Compound  Space group  System  lab value  Functional  Remark  Result
CoBe2  P6/mmm  -  -  r2SCAN  -  density 5.01 g/cm³; energy above competing phases 22 meV/atom; cohesive energy 4.31 eV/atom; states at Fermi level 0.30 per eV per atom
BeB2O4  R-3  -  -  r2SCAN  -  shear modulus 172 GPa; Young's modulus 425 GPa
copper dichloride (CuCl2)  I41/a  -  CuCl2 (C2/m): volume 21.92 Å³/atom (diffraction)  r2SCAN+U  -  volume 21.9 Å³/atom
NiPd3Si4  P21/m  -  -  PBEsol+DMFT at 600 K with a fixed double counting, paramagnetic  -  paramagnet's gap by DMFT 0.0 eV; mass enhancement by DMFT 1.06; electronic heat capacity coefficient γ by DMFT, per formula unit 5.4 mJ/(mol K²); largest instantaneous local moment along one axis by DMFT 0.98 μB; paramagnet's largest lasting local moment along one axis by DMFT 0.04 μB
Al3B7O12N2  P3m1  -  -  r2SCAN  -  shear modulus 168 GPa; Young's modulus 413 GPa
InSnSiSb  P1  -  -  r2SCAN+rVV10  -  density 5.14 g/cm³; energy above competing phases 67 meV/atom; cohesive energy 3.46 eV/atom; states at Fermi level 0.02 per eV per atom
Nb2VN3  P-3m1  -  -  r2SCAN  -  energy above competing phases 45 meV/atom; states at Fermi level 0.29 per eV per atom
Ta7Ge4  C2/m  -  -  r2SCAN  -  density 14.09 g/cm³; cohesive energy 6.84 eV/atom; states at Fermi level 0.386 per eV per atom
NaLi3Hg2O4  Pm  (10-1) facet  -  r2SCAN  may be polar  surface energy 0.50 J/m2
CuFeRh2O5  P-6m2  -  -  r2SCAN+U+rVV10  the magnetic order is undecided  magnetic moment 0.00 μB/atom
GaAlTeSe2  Cc  -  -  rev-vdW-DF2  -  formation energy -0.57 eV/atom
molybdenum dioxydifluoride (MoO2F2)  P63  -  -  r2SCAN+rVV10  -  magnetic moment 0.00 μB/atom
Cu3MgGeTc3O12  R3  -  -  r2SCAN+U  -  shear modulus 84 GPa; Young's modulus 222 GPa
YAuF6  C2/m  -  -  r2SCAN  -  density 5.12 g/cm³; energy above competing phases 53 meV/atom; cohesive energy 4.38 eV/atom
LiBe2AlO4  P3m1  -  -  r2SCAN  -  volume 7.5 Å³/atom
Ni3Mn2NbO8  C2/m  -  -  r2SCAN+U  -  bulk modulus 161 GPa